CoK₂O₃ (C2/m) / r²SCAN / largest atomic moment: 2.75 μB / magnetisation: 0.00 T / lead of parallel spins over the best other order: -396 meV per magnetic atom
AlCrFeScTe₆ (P2₁/c) / r2SCAN+rVV10 / largest atomic moment: 3.46 μB / magnetisation: 0.00 T / lead of parallel spins over the best other order: -85 meV per magnetic atom
TiTa2AgZnSn2Ge (P4bm) / r²SCAN (remark: the magnetic order is undecided) / largest atomic moment: 0.82 μB / magnetisation: 0.04 T / size of the spin polarisation at Fermi level: 2 % / lead of parallel spins over the best other order: 1 meV per magnetic atom
BaNi₂O₄Sr (I4/mmm) / r²SCAN (remark: the magnetic order is undecided) / largest atomic moment: 0.79 μB / magnetisation: 0.18 T / size of the spin polarisation at Fermi level: 29 % / lead of parallel spins over the best other order: 1 meV per magnetic atom
Er4MgMn (F-43m) / r²SCAN (remark: 4f moments left out) / largest atomic moment: 3.55 μB / magnetisation: 0.14 T / size of the spin polarisation at Fermi level: 1 % / lead of parallel spins over the best other order: 32 meV per magnetic atom
Fe₂GaGe₇Mg₁₁Mn₇O₄₀RhTi (R3m) / r2SCAN+U (remark: the magnetic order is undecided) / largest atomic moment: 4.19 μB / magnetisation: 0.24 T / lead of parallel spins over the best other order: -144.6 meV per magnetic atom
TiVFe6 (R-3m) / r²SCAN / largest atomic moment: 2.62 μB / magnetisation: 1.30 T / size of the spin polarisation at Fermi level: 7 %
IrMn₄PtRh₂ (I4/mmm) / r²SCAN / largest atomic moment: 3.73 μB / magnetisation: 0.00 T / size of the spin polarisation at Fermi level: 0.00 % / lead of parallel spins over the best other order: -48 meV per magnetic atom
F₇KTi₂ (P2/m) / r2SCAN+U / largest atomic moment: 0.73 μB / magnetisation: 0.00 T / lead of parallel spins over the best other order: -13 meV per magnetic atom
N₂OTa₂ (R-3m) / r²SCAN (remark: the magnetic order is undecided) / largest atomic moment: 0.08 μB / magnetisation: 0.03 T / size of the spin polarisation at Fermi level: 15 % / lead of parallel spins over the best other order: 1 meV per magnetic atom
MgNi2Bi (P3) / r2SCAN+rVV10 (remark: the magnetic order is undecided) / largest atomic moment: 0.80 μB / magnetisation: 0.12 T / size of the spin polarisation at Fermi level: 26 % / lead of parallel spins over the best other order: 0.0 meV per magnetic atom
BaFe₂O₄ (Cc) / r2SCAN+U / largest atomic moment: 3.99 μB / magnetisation: 0.00 T; vs observed: BaFe2O4 (gamma, stuffed tridymite, orthorhombic Cmc2_1, Cmc21): ordered moment 3.74 μB (for Fe, 300 K, neutron powder diffraction)